[DFT (LDA)] perovskite SrZrO3, (001) film at 0% biaxial strain, space group Pnma, pseudocubic axes a ≤ b (remark: not checked against measurements): lattice constant a = 4.055 Å, lattice constant b = 4.055 Å, lattice constant c = 4.058 Å, volume per formula unit = 66.73 Å³, mean bond angle at the anions that join octahedra = 154.2 degrees, largest deviation of a cell angle from 90° = 0.6 degrees
[DFT-r2SCAN] a random bcc W0.75Re0.25 alloy: lattice constant a = 3.150 Å, mean Re-Re bond length = 2.757 Å, mean Re-W bond length = 2.723 Å, mean W-W bond length = 2.728 Å
[DFT-r2SCAN] polar Pca2₁ ZrO2 containing Mg on 3.12% of cation sites together with compensating O-site vacancies on 1.56% of O sites, (111) film, equibiaxial strain 0%, one SQS realization, cell contents Zr31MgO63 (remark: not checked against measurements): lattice constant a = 5.280 Å, lattice constant b = 5.075 Å, lattice constant c = 5.105 Å
[DFT-r2SCAN] wurtzite GaN with 25% Mg and 25% Hf on the cation sublattice, unstressed, disorder represented by a single Ga24Mg12Hf12N48 quasirandom cell (remark: not checked against measurements): lattice constant a = 3.342 Å, lattice constant c = 5.211 Å
[r2SCAN+rVV10] ZB GaN containing 12.5% zinc and 12.5% zirconium (cation basis), unstressed, disorder represented by a single Ga36Zn6Zr6N48 quasirandom cell (remark: not checked against measurements): lattice constant a = 4.563 Å
[r2SCAN+rVV10] Zn/Ta co-substituted rutile TiO2 (1 Zn and 2 Ta per 8 f.u., each replacing one Ti), lowest-energy configuration found, zero stress, space group Imm2, ideal rutile axes a ≤ b (remark: not checked against measurements): lattice constant a = 4.639 Å, lattice constant b = 4.639 Å, lattice constant c = 2.994 Å, volume per formula unit = 32.21 Å³, largest deviation of a cell angle from 90° = 0.3 degrees
[r2SCAN+rVV10] perovskite-structured CaZrO3, (111)-oriented film under +2% biaxial strain, space group P21/c, pseudocubic setting with a ≤ b ≤ c (remark: not checked against measurements): lattice constant a = 4.013 Å, lattice constant b = 4.013 Å, lattice constant c = 4.049 Å, volume per formula unit = 65.12 Å³, mean bond angle at the anions that join octahedra = 145.5 degrees, largest deviation of a cell angle from 90° = 1.9 degrees
[r2SCAN+rVV10] ZB GaN containing 33.3% zinc and 16.7% tantalum (cation basis), unstressed, disorder represented by a single Ga24Zn16Ta8N48 quasirandom cell (remark: not checked against measurements): lattice constant a = 4.579 Å
[DFT-PBEsol] wurtzite GaN with Gd on 8.33% of the cation sites, (0001) film at +3% biaxial strain, one quasi-random Ga44Gd4N48 cell (remark: not checked against measurements): lattice constant a = 3.336 Å, lattice constant c = 5.128 Å
[r2SCAN+rVV10] polar orthorhombic (Pca21) HfO2 with Ce on 12.5% of the cation sites, (001) film at +2% biaxial strain, one quasi-random Hf28Ce4O64 cell (remark: not checked against measurements): lattice constant a = 5.378 Å, lattice constant b = 5.174 Å, lattice constant c = 5.043 Å
[DFT-PBEsol] L21 Ni2HfGa: lattice constant a = 6.003 Å; vs experiment: a = 6.045 Å (diffraction)
[r2SCAN+rVV10] Ruddlesden-Popper Sr3Sn2O7, stress-free, space group Cmc21, the ideal Ruddlesden-Popper cell's axes a ≤ b: lattice constant a = 4.047 Å, lattice constant b = 4.047 Å, lattice constant c = 20.658 Å, volume per formula unit = 169.18 Å³
[DFT (LDA)] polar orthorhombic (Pca21) HfO2 with Ta on 6.25% of the cation sites and N on 3.12% of the anion sites, stress-free, one quasi-random Hf30Ta2O62N2 cell (remark: not checked against measurements): lattice constant a = 5.179 Å, lattice constant b = 4.968 Å, lattice constant c = 4.996 Å
[DFT (LDA)] Be-doped wurtzite Al0.67Sc0.33N with 18.8% cation substitution and compensating N vacancies on 6.25% of N sites, unstressed, disorder represented by a single Al23Sc16Be9N45 quasirandom cell (remark: not checked against measurements): lattice constant a = 3.286 Å, lattice constant c = 4.660 Å
[DFT-PBEsol] rutile TiO2 with 2 Nd for Ti and 1 O vacancy in 12 formula units, lowest arrangement found, stress-free, space group P1, the ideal rutile cell's axes a ≤ b (remark: not checked against measurements; the rutile cell is partly reconstructed; the rutile cell can't hold a distortion that may lower it): lattice constant a = 4.547 Å, lattice constant b = 4.653 Å, lattice constant c = 3.153 Å, volume per formula unit = 33.19 Å³, largest deviation of a cell angle from 90° = 4.1 degrees
[DFT-HSE06] wurtzite AlN with 8.33% Li and 16.7% Ti on the cation sublattice, unstressed, disorder represented by a single Al36Ti8Li4N48 quasirandom cell (remark: not checked against measurements): lattice constant a = 3.157 Å, lattice constant c = 4.957 Å
[DFT-PBEsol] layered hexagonal (held flat) AlN with Mg on 16.7% of the cation sites and Hf on 16.7% of the cation sites, stress-free, one quasi-random Al32Mg8Hf8N48 cell (remark: not checked against measurements): lattice constant a = 3.422 Å, lattice constant c = 4.275 Å
[DFT-r2SCAN] Mg-Mo co-doped h-BN-like AlN (25% Mg, 8.33% Mo of cation sites), constrained to be planar, unstressed, disorder represented by a single Al32Mg12Mo4N48 quasirandom cell (remark: not checked against measurements): lattice constant a = 3.387 Å, lattice constant c = 4.231 Å
[DFT (LDA)] planar-constrained layered hexagonal phase of Al0.75Sc0.25N with 2.08% of the cations replaced by Zn and 2.08% of the anions by O, unstressed, disorder represented by a single Al35Sc12ZnN47O quasirandom cell (remark: not checked against measurements): lattice constant a = 3.376 Å, lattice constant c = 4.207 Å
[DFT-r2SCAN] Zr5Sn3Se in P63/mcm: lattice constant a = 8.621 Å, lattice constant c = 6.057 Å
[r2SCAN+rVV10] wurtzite Ga0.630Sc0.370N, 180° domain wall, (21-30) wall plane, IDB*-type boundary kinked every 2½ cells, advancing by displacement of its kinks, a single 216-site random arrangement: lattice constant a (of a single domain) = 3.313 Å, lattice constant c (of a single domain) = 5.192 Å
[RPBE] ruthenium aluminide in Pm-3m, cubic, P = 4 GPa, hydrostatic and constant: lattice constant a = 3.001 Å; vs experiment: RuAl (Pm-3m) at ambient pressure: a = 2.992 Å (quoted from Fleischer et al.)
[RPBE] Ir in Fm-3m: lattice constant a = 3.885 Å
[DFT-r2SCAN] L12 CuAu3: lattice constant a = 4.010 Å; vs experiment: a = 3.985 Å (cP4)